Simulation summary

## hexagonal Cu2SiSr (space group P63/mmc, #194)
r2SCAN, for the best-conducting or the mean polarisation results
ħω_p of the lowest plasmon (most conductive polarisation or polarisation average): 12.30 eV

## ScTiTaO6 (space group P42nm)
HSE06 hybrid DFT results
computed minimum direct band gap: 4.02 eV
computed energy gap including spin-orbit interaction: 3.91 eV

## tetragonal CuH2Pd (space group P-4m2, #115)
r2SCAN meta-GGA results
net magnetization: 0.00 Bohr magnetons per atom

## (C4H5O2N3)(NH3) (space group P1)
HSE06+D3 results
net magnetization: 0.00 Bohr magnetons per atom

## tetragonal Al8CuPt3 (space group I4/mmm, #139), wavelength: 532, thickness: 10
r2SCAN meta-GGA results
lowest plasma energy ħω_p over all polarisations: 7.18 eV
optical transmission window width above the lowest-energy plasmon: 0.00 eV
power reflection coefficient at 532 nm: 82 %
plasmonic quality factor −ε_1/ε_2 at 532 nm: 2.91
CIE L*: 93
color coordinate a*: -7

## RhPS (space group P213), temperature: 300
Boltzmann equation in PET-MAD, on a structure that the potential relaxed and DFT didn't results
off-diagonal fraction κ_OD/κ_L at 300 K (phonon Boltzmann transport, MLFF): 0.0 %
Γ_4ph/Γ_total of heat-carrying modes (300 K, BTE, ML potential): 2 %
MFP below which phonons contribute 50% of κ_lat at 300 K (ML potential, BTE): 189.9 nm

## cubic F4K3Tl (space group Pm-3m, #221)
derived from a calculation of effective masses (r2SCAN on HSE06's structure, without spin-orbit coupling) results
heavier-to-lighter carrier mean effective mass ratio (r2SCAN): 1.19

## monoclinic Mo2Te6W (space group Cm, #8)
HSE06+D3 results
computed minimum direct band gap: 1.36 eV
ρ: 9.12 g/cm³
decomposition energy (negative if stable): 9 meV atom⁻¹

## monoclinic Li2O13Si6 (space group Cc, #9)
r2SCAN, of the electrons alone, at long wavelengths results
birefringence: 0.019
refractive index: 1.488

## cubic CdPd2Y (space group Fm-3m, #225)
r2SCAN meta-GGA results
modulus of rigidity: 26 GPa
Young's modulus of elasticity: 72.1 GPa

## rhombohedral HInTi3 (space group R-3m, #166)
r2SCAN meta-GGA results
remark: the magnetic order is undecided
maximum local magnetic moment: 0.08 μB
magnetisation μ_0M: 0.07 T
abs((N_↑ − N_↓)/(N_↑ + N_↓)) at E_F: 10 %
E(lowest non-FM order) − E(FM): 1.5 meV per magnetic atom

## GdRuAl (space group Cmcm)
r2SCAN meta-GGA results
heat of formation: -0.53 eV atom⁻¹

## tetragonal As4Ca3U (space group I4/mmm, #139)
r2SCAN+rVV10 results
Γ_4ph/Γ_total of heat-carrying phonons at 300 K (r2SCAN, BTE): 16 %
highest principal lattice thermal conductivity (LTC) at 300 K from an r2SCAN phonon BTE calculation: 11.51 W/m·K

## ZrI2 (space group P63/mmc)
HSE06+D3 results
static ε_r: 11.6

## tetragonal H2Y2Zn (space group I4/mmm, #139)
DFT (PBEsol) results
electron-phonon resistivity at 300 K: 26.3 μΩ-cm

## monoclinic calcium orthovanadate (space group C2/m, #12)
r2SCAN meta-GGA results
high-frequency relative permittivity: 3.69
lowest zone-center optical phonon frequency: -54 cm⁻¹
highest Γ-point phonon frequency including LO–TO splitting: 1011 cm⁻¹

## Li7Si2 (space group P-6m2)
r2SCAN meta-GGA results
ρ: 1.31 g/cm³
decomposition energy (negative if stable): 26 meV atom⁻¹
atomization energy per atom: 2.50 eV atom⁻¹
DOS at E_F: 0.24 per eV per atom
experiment: Li7Si2 (Pbam): density 1.292 g/cm³

## rhombohedral Cs2O3Pb2 (space group R3m, #160)
r2SCAN, static, by perturbation theory results
powder-averaged static SHG coefficient: 6.50 pm/V
maximum co-polarised NLO coefficient d in the static limit: 8.29 pm/V

## orthorhombic B2MoY (space group Pnma, #62)
r2SCAN meta-GGA results
net magnetization: 0.00 Bohr magnetons per atom

## rhombohedral SSb2Se2 (space group R-3m, #166)
rev-vdW-DF2 results
net magnetization: 0.00 Bohr magnetons per atom

## trigonal Au2BaSi2Y (space group P-3m1, #164)
r2SCAN meta-GGA results
average volume per atom: 23.9 Å³ per atom

## tetragonal O4Ti3 (space group I4/mmm, #139)
r2SCAN meta-GGA results
spin polarization of the current (negative for minority spin): 0.0 %
minimum plasma frequency over all directions: 2.30 eV
maximum plasma frequency over all directions: 7.17 eV
resistivity × mean free path (ρλ): 9.4 10⁻¹⁶ Ω m²
ρλ figure of merit along the optimum axis: 6.6 10⁻¹⁶ Ω m²
resistivity–mean free path product along the least favorable axis: 59.8 10⁻¹⁶ Ω m²

## triclinic F4HgIn (space group P-1, #2)
HSE06, on the structure from r2SCAN results
high-frequency dielectric constant (HSE06): 2.58

## CsPbCl3 (space group R-3c)
r2SCAN+rVV10 results
average volume per atom: 34.8 Å³ per atom
experiment: CsPbCl3 (Pm-3m): volume 35.22 Å³/atom (diffraction)

## Y2(CO3)3 (space group Cm)
HSE06 hybrid DFT results
high-frequency relative permittivity: 2.83
lowest zone-center optical phonon frequency: 83 cm⁻¹
highest Γ-point phonon frequency including LO–TO splitting: 1662 cm⁻¹

## monoclinic NaOH·H2O (space group Pc, #7)
rev-vdW-DF2 results
heat of formation: -1.19 eV atom⁻¹
experiment: NaOH(H2O) (Pbca): formation enthalpy -732.7 kJ/mol (298 K)

## hexagonal Ge2Sb2Te5 (space group P-3m1), start: r²SCAN
G0W0@r2SCAN results
smallest vertical quasi-particle gap at the G₀W₀ level with an r²SCAN reference: 0.63 eV
direct QP gap minus fundamental QP gap (G_0W_0 from r2SCAN): 0.02 eV
experiment: optical gap 0.5 eV (hexagonal)

## 2H-tin disulfide (space group P-3m1, #164), temperature: 600, doping: 20
a constant relaxation time in r2SCAN with spin-orbit coupling results
Seebeck coefficient at 600 K and an electron concentration of 10²⁰ cm⁻³ in the constant relaxation time approximation: -265 μV K⁻¹
p-type Seebeck coefficient S (CRTA, p = 10²⁰ cm⁻³, T = 600 K): 379 μV K⁻¹

## cubic AuNbZn (space group F-43m, #216)
HSE06 hybrid DFT results
net magnetization: 0.00 Bohr magnetons per atom

## orthorhombic Ag3PSe4 (space group Pmn21, #31)
HSE06 hybrid DFT results
computed minimum direct band gap: 1.54 eV

## Tl3IF2 (space group P-3m1)
r2SCAN meta-GGA results
computed bandgap energy: 1.53 eV

## monoclinic rubidium triborate (space group C2, #5)
r2SCAN meta-GGA results
high-frequency relative permittivity: 2.49
wavenumber of the softest optical phonon: 107 cm⁻¹
highest Γ-point phonon frequency including LO–TO splitting: 1495 cm⁻¹
negative-permittivity bandwidth in the 770–1250 cm⁻¹ range: 0 cm⁻¹